IrPbBi3Br2 (C2/m)
functional: PBE
magnetic moment: 0.00 Bohr magnetons per atom

Br2 O1 Rb4 (I4/mmm)
functional: r²SCAN+rVV10
volume: 35.4 Å3/atom
experiment: volume 36.52 Å³/atom (diffraction)

Ba1 Bi1 O6 Sr1 Ta1 (F-43m)
functional: HSE06
computed smallest valence-to-conduction band separation at the same k-point: 3.53 eV

LiNiVF7 (C2), element: Li
functional: PBE+U
average binding energy of the Li atoms: 4.83 eV/atom
V_avg for 100% Li extraction: 4.83 V
relative volume increase over the lattice with all lithium extracted: -8.9 %

defect chalcopyrite ZnGa2S4 (I-4)
functional: vdW-DF3-opt2
magnetic moment: 0.00 Bohr magnetons per atom

O4 P1 V1 (I-4)
functional: PBE
computed smallest valence-to-conduction band separation at the same k-point: 1.06 eV

Li1 N2 Nb1 (P21/m), start: r²SCAN
functional: GW (G0W0 from r²SCAN)
computed VBM–CBM gap: 2.03 eV

Cr2 F12 Sc1 Zr1 (P1)
functional: r²SCAN+U
volume: 14.4 Å3/atom

Cu3 P1 S3 Se1 (P21)
functional: r²SCAN+rVV10
crystallographic density Dx: 4.66 g/cm^3
energy above the lowest-energy combination of other phases: 1 meV per atom
cohesive energy Ec: 3.81 eV/atom

K2 O3 Se1 (P-3m1)
functional: PBE
formation energy from the elements: -1.47 eV/atom
experiment: K2 O3 Se1 (phase not stated): formation enthalpy -979.5 kJ/mol (298 K)

Ge1 Ir1 La1 Pt1 Si1 (P4/nmm)
functional: r2SCAN
formation energy from the elements: -1.11 eV/atom

Co2 Ti1 V1 (P3m1)
functional: PBEsol
formation energy from the elements: -0.32 eV/atom

Cs1 N3 (C2/m)
functional: HSE06
computed VBM–CBM gap: 5.58 eV

Cr3 O8 P2 (C2)
functional: r²SCAN+U
computed VBM–CBM gap: 1.75 eV

CaZn2N2 (P-3m1)
functional: r²SCAN, on the structure from HSE06, of the electrons alone, at long wavelengths
r2SCAN refractive index: 2.647
r2SCAN birefringence: 0.033

monoclinic SiAs (C2/m)
functional: r2SCAN
formation energy from the elements: -0.12 eV/atom

B1 Mn1 Si1 (Cmcm), no spin
functional: PBE
G-modulus: 81 GPa
Young's modulus of elasticity: 217 GPa

As2 La1 Rh1 Ru1 (I-4m2)
functional: r2SCAN
computed VBM–CBM gap: 0.00 eV

B2 O6 U1 (C2/c)
functional: HSE06
computed VBM–CBM gap: 4.77 eV

F1 K3 O1 (R3c)
functional: r2SCAN
crystallographic density Dx: 2.22 g/cm^3
energy above the lowest-energy combination of other phases: 50 meV per atom
cohesive energy Ec: 3.08 eV/atom

Ag1 Ti1 (P4/nmm)
functional: r2SCAN
crystallographic density Dx: 7.48 g/cm^3
energy above the lowest-energy combination of other phases: 68 meV per atom
cohesive energy Ec: 3.76 eV/atom
D(EF): 0.70 per eV per atom

W5Os9Ga2B4 (Cmmm)
functional: r2SCAN
formation energy from the elements: -0.11 eV/atom

Cu1 K1 P1 (P63/mmc)
functional: r2SCAN
volume: 22.6 Å3/atom

B1 H1 S1 (P213)
functional: PBE
crystallographic density Dx: 2.18 g/cm^3
energy above the lowest-energy combination of other phases: -12 meV per atom
cohesive energy Ec: 4.13 eV/atom